formula; symmetry; system; theory; remark; result; experiment
ZrVSe4; Pc; (010) surface, 6.3 Å film; DFT-r2SCAN; -; maximum site-projected spin moment 1.156 μB; -
spinel LiZnNbO4; -; -; DFT-PBEsol; -; "a-axis lattice constant 6.064 Å; lattice parameter c 8.347 Å"; a = 6.08, c = 8.399 Å (diffraction)
SiC(010) surface; Cm, No. 8; 4.3 Å slab; non-SCC DFTB (tight binding); -; surface energy σ 1.11 J m-2; SiC (hexagonal, P63mc): mean surface energy 3 J/m²
ordered Sc0.5In0.5N(010) surface; C2/m, No. 12; 6.5 Å slab; DFT-PBEsol; -; surface energy σ 2.11 J m-2; -
NaLiAsPN4; I-4, No. 82; O_N defect, substitution level 1/16; MACE-MPA-0 (machine-learned potential); -; substitutional energy -2.44 eV; -
fluorite-type Al2Cu; -; Zn_Al defect, substitution level 1/16; DFT (LDA); doubtful: it includes the strain energy of another functional's geometry; substitutional energy 0.49 eV; -
Sr2PbO4-type Cd2SnO4(010) surface; -; 5.0 Å slab; DFT-PBEsol; -; surface energy σ 0.93 J m-2; -
GaN(10-10) surface; -; 11.0 Å slab; DFT-r2SCAN; -; ionization potential 5.87 eV; "GaN (P63mc): ionisation energy 7.5 eV (p-type; sum of electron affinity and band gap)"
Ge3C(11-20) surface; P-6m2, No. 187; 7.3 Å slab; DFT-r2SCAN; -; CBM depth below vacuum 4.40 eV; -
In2AlGaSe2Te2; Pm, No. 6; freestanding sheet, layer count 1; PET-OMat-S+D3(BJ) (machine-learned potential); -; cleavage energy 0.30 J m-2; -
Ru(0001) surface; -; 4.3 Å slab; r2SCAN+rVV10; -; surface energy σ 3.04 J m-2; -
GdY5; Amm2, No. 38; -; DFT-PBEsol; -; mean atomic volume 31.2 Å³/atom; -
Cu3Au-type Ag3In; -; neutral Ag_In defect, 32-site supercell; LAK; doubtful: the k-mesh, or the interpolation on it, may be too coarse; density of states within about 0.4 eV of the Fermi energy 0.263 states/eV per atom; -
SiGe2C5; I-42m; -; DFT-PBEsol; -; bulk modulus 235 GPa; -
HfGe2N4; R3m, No. 160; neutral Va_Hf defect (6-fold site), 28-site supercell; DFT-PBE; -; "calculated widest band gap in the vicinity of the Fermi level 0.847 eV; calculated energy separation between the highest filled and lowest empty states 0.000 eV"; -
InGaSeTe; R3m; sheet, 4 layers; DFT (LDA); doubtful; CBM depth below vacuum 5.18 eV; -
Si(110) surface; -; 17.4-Å-thick slab passivated with hydrogen; DFT (LDA); -; CBM depth below vacuum 3.98 eV; -
TiWAl6; P4/mmm, No. 123; -; DFT-r2SCAN; -; density of states within about 0.4 eV of the Fermi energy 0.276 states/eV per atom; -
ε-Ti2N; P42/mnm; (001) surface, 6.0 Å film; DFT-PBE; -; density of states within about 0.2 eV of the Fermi energy 1.079 states/eV per atom; -
W3MoS7Te; Cm, No. 8; freestanding sheet, 2 ML; PET-OMAD-S+D3(BJ) (machine-learned potential); -; cleavage energy 0.91 J m-2; -
SbBN2(11-20) surface; R3m, No. 160; 5.8 Å slab; MACE-MPA-0 (machine-learned potential); doubtful: the cells may differ in a second way, such as a distortion that only some of them made, so their differences needn't come from the stated change; surface energy σ -1.63 J m-2; -
Sr2PbO4; Pbam; neutral Pb-on-Sr antisite, 28-atom cell, from the pure elements; DFT-PBEsol; -; defect formation energy 3.90 eV; -
ZrVF6; I4/mmm, No. 139; Ti_V defect, substitution level 1/4; DFT-PBEsol; -; "a-axis lattice constant 5.719 Å; lattice parameter c 8.098 Å; mean distance between the dopant and its 6 nearest neighbours 2.023 Å; ΔV/V (per-atom volumes) 0.553 %"; -
ordered MgS0.5Se0.5; P-4m2, No. 115; neutral Va_Mg defect, 32-site supercell; DFT (LDA); -; "net spin magnetic moment per cell 2 μB; maximum site-projected spin moment 0.440 μB"; -